Benchmark for NbF5 (C2/m)

Density. Calculations give 3.91 g/cm³ with r2SCAN+rVV10. In the lab it is 3.54 g/cm³ (monoclinic, single crystal).

Formation energy. Calculations give -3.332 eV/atom with PET-MAD (a learned potential that was trained on r2SCAN), at its own relaxed structure and not DFT's, -3.264 eV/atom with optB88-vdW, -3.35 eV/atom with vdW-DF2, -3.204 eV/atom with BEEF-vdW, -3.291 eV/atom with DFT (LDA), -3.417 eV/atom with r2SCAN0, -3.339 eV/atom with DFT-r2SCAN, -3.042 eV/atom with MS2, -2.946 eV/atom with revPBE+D3, -3.325 eV/atom with r2SCAN+D3, -3.369 eV/atom with r2SCANh, -2.978 eV/atom with PET-OMat (a learned potential that was trained on PBE), at its own relaxed structure and not DFT's, -3.199 eV/atom with r2SCAN-L and -3.217 eV/atom with rVV10. Experiment gives -1814 kJ/mol, or -3.133 eV per atom (formation enthalpy, at 298 K, by fluorine combustion calorimetry), -1813.8 kJ/mol, or -3.1331 eV/atom (formation enthalpy, 298 K), -1814.7 kJ/mol, or -3.1347 eV/atom (formation enthalpy, 298 K) and -1810 kJ/mol, or -3.127 eV/atom (formation enthalpy, 298 K).

Volume. Calculations give 13.93 Å³/atom with SCAN, 13.87 Å³/atom with r2SCAN+D4, 14.38 Å³/atom with r2SCANh, 17.96 Å³/atom with MACE-MPA-0 (a learned potential that was trained on PBE), at its own relaxed structure and not DFT's, 14.24 Å³/atom with optB86b-vdW, 14.37 Å³/atom with DFT-r2SCAN, 15.91 Å³/atom with revPBE+D3, 13.93 Å³/atom with PET-OMATPES (a learned potential that was trained on r2SCAN), at its own relaxed structure and not DFT's, 13.73 Å³/atom with r2SCAN+D3, 15.86 Å³/atom with BEEF-vdW, 17.09 Å³/atom with PET-OMat (a learned potential that was trained on PBE), at its own relaxed structure and not DFT's, 12.78 Å³/atom with DFT (LDA), 14.85 Å³/atom with vdW-DF2 and 14.06 Å³/atom with optB88-vdW. Experiment gives 14.72 Å³/atom (diffraction).